Simulation summary

[r2SCAN+D3(BJ)] Ga4TeSe2S (Pm): mean distance from the Ga site to its 4 nearest neighbours = 2.466 Å
[TM] Ruddlesden-Popper Ba2O4Sn, +1.6% biaxial strain in the (001) plane: volume = 17 Å³/atom [observed: unstrained Ba2O4Sn (I4/mmm): volume = 16.17 Å³/atom (diffraction)]
[PBEsol] AlAuPd2 (P4/mmm): bulk modulus = 179 GPa
[MVS] Ca2Cu4SeTe3 (Cm): electron effective mass = 0.33 m_e
[PET-OMAD-S+D3(BJ) (machine-learned potential)] Al4P3As (R3m) (remark: without LO-TO splitting): highest zone-center phonon = 461 cm-1
[PBEsol] SnSi7 (Cm), -0.8% biaxial strain in the (001) plane: volume = 21 Å³/atom
[GW (G₀W₀@r2SCAN)] hexagonal BN: calculated band gap = 6.1 eV [observed: band gap = 6.4 eV (hexagonal, approximate)]
[MACE-MPA-0 (machine-learned potential)] BaCaGe6Ir2 (Amm2): volume = 21 Å³/atom
[r2SCAN+D3(BJ)-ATM] ilmenite-type O3SiZn: mean electronic relative permittivity = 3.539, long-wavelength refractive index (mean over directions) = 1.881, birefringence (extraordinary less ordinary index) = 0.025 [observed: O3SiZn (amorphous): refractive index = 1.65 (at 589 nm)]
[r2SCAN+D4+SOC] Ag2O3 (Fdd2): calculated band gap = 0.7 eV
[r2SCAN0] AgRbSe (P63/mmc), on the lattice of KAgSe: calculated band gap = 2.2 eV
[EAM (force field)] Al5Cu (C2/m): shear modulus (Hill average) = 36.14 GPa, Young's modulus (Hill average) = 96.22 GPa, Poisson's ratio (Hill average) = 0.331, longitudinal speed of sound in a polycrystal = 6.439 km/s, transverse speed of sound in a polycrystal = 3.233 km/s, elastic Debye temperature = 429.4 K